formula & space group & method & volume [Å³/atom] & measured \\
\hline
Na$_{2}$SrMg(PO$_{4}$)$_{2}$ & P2$_{1}$/c & DFT (r2SCAN) & 11.6 & volume 11.61 Å³/atom (diffraction) \\
cesium gadolinium sulfide CsGdS$_{2}$ & R$\bar{3}$m & DFT-PBE & 30.1 & volume 29.41 Å³/atom (293 K, diffraction) \\